trigonal CdLiNaO2 (No. 156), biaxial ε∥ = +3%, (11-20) plane | AM05 | volume 13.2 Å³/atom
HgZnS2 (Pna21) | HSE | lattice constant a 6.913 Å | lattice constant b 8.019 Å | lattice constant c 6.559 Å | density 6.030 g/cm³ | mean distance to the nearest neighbour 2.402 Å | shortest distance from Zn to its first shell of neighbours 2.348 Å
Ti3B2 (P4/mbm) | HISS | volume 11.6 Å³/atom
monoclinic AgKO2 (No. 15) | GGA-PBEsol | lowest optical phonon at the zone centre (negative if imaginary) 95.06 cm⁻¹
tetragonal In3TlF4 (No. 107) | r²SCAN+rVV10 | volume 19.1 Å³/atom
rhombohedral Hg4CdSeTe4 (No. 160), biaxial ε∥ = +1.5%, (11-20) plane | LDA | volume 32.9 Å³/atom
tetragonal SnCoCdSe4 (No. 82) | MACE-MPA-0 (machine-learned potential) (remark: not the ground state) | elastic constant C44 18.60 GPa | Poisson's ratio (Hill average) 0.264 | longitudinal speed of sound in a polycrystal 2.801 km/s | transverse speed of sound in a polycrystal 1.586 km/s | elastic Debye temperature 173.8 K
LaZrNi2Ge2 (P-3m1) | LDA | density of states within about 0.2 eV of the Fermi level 0.580 states/eV per atom
tetragonal Al4PAs2Sb (No. 121), uniaxial [100] strain of +1% | GGA-PBEsol | energy relative to the unstrained cell 0.500 meV/atom | uniaxial stress, positive in tension 0.703 GPa
trigonal In3GaAs4 (No. 164), sheared by +4.5% between the [1-100] and [0001] axes | GGA-PBEsol (remark: without LO-TO splitting) | highest zone-center phonon 165 cm-1
tetragonal CrTa3 (No. 123) | r²SCAN | volume 16.4 Å³/atom
RhNiAg4 (Pmmm), on the lattice of RhPdAg4 | PBEsol+SOC | magnetic moment 0.09 μB/atom
tetragonal ferrous sulfide (No. 129) | rVV10 | volume 16.4 Å³/atom [experimental value: volume = 16.98 Å³/atom (diffraction)]
tetragonal Al3NSb2 (No. 119) | r²SCAN | lowest optical phonon at the zone centre (negative if imaginary) 53.97 cm⁻¹
rhombohedral OsFrF6 (No. 166) | HSE06+SOC | largest spin moment on one atom 2.235 μB | largest orbital moment on one atom, in size 0.142 μB
monoclinic CrVNb4C2N4 (No. 8) | PBEsol+DMFT | largest lasting moment of a d shell in the paramagnet 0.201 μB | largest instantaneous moment of a d shell 1.867 μB | mass enhancement of the quasiparticles 1.183